[PET-OMat-S (machine-learned potential)] LiScTiCoCu₂Al₃ [Pm, No. 6]: volume per atom = 14.8 Å³/atom
[rVV10] C₈H₁₆N₂O₈S₂ [P1̄, No. 2], under 6 GPa pressure (remark: doubtful: the cell isn't fully relaxed): volume per atom = 7.7 Å³/atom; vs experiment: C8H16N2O8S2 (P-1) at ambient pressure: volume = 9.32 Å³/atom (295 K, diffraction)
[PET-OMAD-S (machine-learned potential)] Ta₃Pd₂ [I4/mmm, No. 139], (100) biaxial strain, ε = +1.5%: E_strain = 3.510 meV per atom, average in-plane normal stress (+ tensile, − compressive) = 2.312 GPa
[r2SCAN+D3(BJ)] C4H6As10 [P21/c]: volume per atom = 17.4 Å³/atom
[DFT-LDA] CAl4Br6O [R3m]: harmonic mean of the directional hole effective masses = 1.237 mₑ
[DFT (PBEsol)] EuCa₂Ga₄ [Immm, No. 71]: D_calc = 5.187 g/cm3, average nearest-neighbor distance = 2.805 angstrom, lattice constant a = 3.890 angstrom, cell length b = 4.365 angstrom, c = 19.27 angstrom, mean bond length between the Eu site and its 12 nearest neighbours = 3.230 angstrom
[DFT (PBEsol)] K2BiSbO4 [C2]: lowest Γ-point phonon frequency excluding acoustic modes (imaginary reported as negative) = 61.56 cm⁻¹, one-third of the trace of the high-frequency dielectric tensor = 4.175, mean long-wavelength refractive index = 2.043
[r2SCAN meta-GGA] Ga₃N₂As [R3, No. 146], under 3 GPa pressure: volumetric change = -2.348 %
[HSE06 hybrid DFT] PtZrSe3Te [Pm] (remark: doubtful): calculated VBM–CBM gap = 0.30 eV
[DFT (PBEsol)] LiCrO₂ [C2/m, No. 12]: lattice constant a = 4.853 angstrom, cell length b = 2.905 angstrom, c = 5.078 angstrom, D_calc = 4.455 g/cm3, average nearest-neighbor distance = 2.002 angstrom, angle β between the conventional lattice vectors a and c = 108.8 °
[PET-OMat-S (machine-learned potential)] Ni₂BC [Cc, No. 9]: volume per atom = 8.3 Å³/atom
[MACE-MPA-0 (machine-learned potential)] VFeRhPt [Pmmm, No. 47]: formation energy = -0.39 eV atom⁻¹
[PET-OMat-S (machine-learned potential)] ZrMo2Mn [F-43m]: bulk modulus B = 177 GPa
[WC] Mg₂Y₃Sn [P3̄m1, No. 164]: electronic DOS in a window of about ±0.2 eV centered on the Fermi energy = 0.741 states/eV per atom
[v2-sregTM] AuVS2 [R-3m], at 15 GPa: electronic DOS in a window of about ±0.2 eV centered on the Fermi energy = 0.399 states/eV per atom, average electron speed at the Fermi level = 3.976 10⁵ m/s
[DFT (PBEsol)] La₂NiGaO₆ [C2/m, No. 12], FM ordering: volume per atom = 11.4 Å³/atom
[vdW-DF-C09] Ca2MnBr6 [R-3]: largest on-site spin moment = 4.611 μB
[DFT (PBEsol)] CsCoS₂ [Immm, No. 71], (100) biaxial strain, ε = -0.75%: volume per atom = 25.5 Å³/atom
[r2SCAN-L] AgAuNiIn [P3m1]: electronic DOS in a window of about ±0.2 eV centered on the Fermi energy = 0.531 states/eV per atom, average electron speed at the Fermi level = 5.635 10⁵ m/s
[PBEsol+DMFT] Cr3BP [Cmcm]: calculated VBM–CBM gap = 0.00 eV
[HSE06 hybrid DFT] AgNaIn₂S₄ [I4̄2m, No. 121]: calculated VBM–CBM gap = 2.05 eV
[HSE06 hybrid DFT] MgLa₂SnO₆ [R3̄, No. 148]: calculated direct gap Eg,dir = 6.153 eV
[r2SCAN+rVV10] W₃MoSe₈ [P6̄m2, No. 187]: calculated VBM–CBM gap = 1.01 eV
[LDA (VWN)] HoFe3Zn2 [P6/mmm]: electronic DOS in a window of about ±0.2 eV centered on the Fermi energy = 3.044 states/eV per atom, spin polarization around the Fermi energy = -80.80 %, largest on-site spin moment = 3.519 μB
[r2SCAN meta-GGA] AgTlMnTe₂ [F222, No. 22], under 2 GPa pressure: calculated VBM–CBM gap = 0.92 eV
[DFT (PBEsol)] CsNa₂Bi [Pmmn, No. 59]: lowest Γ-point phonon frequency excluding acoustic modes (imaginary reported as negative) = 38.54 cm⁻¹
[vdW-DF-cx] Ag₂CdSiS₃Te [Cm, No. 8], (001) biaxial strain, ε = +2.4%: harmonic mean of the directional hole effective masses = 0.812 mₑ
[PET-OMat-S (machine-learned potential)] YMnNiGe₂ [I4̄m2, No. 119]: bulk modulus B = 92 GPa
[DFT (PBEsol)] Fe₅Co₆In [Immm, No. 71]: electronic DOS in a window of about ±0.4 eV centered on the Fermi energy = 0.826 states/eV per atom, spin polarization around the Fermi energy = -58.38 %, largest on-site spin moment = 2.803 μB
[PET-OMAD-S (machine-learned potential)] BaAs3 [C2/m], +2% uniaxial strain along [001], other dimensions held: E_strain = 1.945 meV per atom, uniaxial stress σ (positive in tension) = 1.116 GPa
[r2SCAN meta-GGA] AgNi [P4/mmm, No. 123]: magnetic moment per atom = 0.20 Bohr magnetons per atom
[DFT (PBEsol)] Ba₃Sc₂Cr₂As₂O₅ [I4/mmm, No. 139], ε_biax = -3% in the (100) plane, all other strains zero: electronic DOS in a window of about ±0.4 eV centered on the Fermi energy = 0.277 states/eV per atom, largest on-site spin moment = 2.438 μB, average in-plane normal stress (+ tensile, − compressive) = -6.786 GPa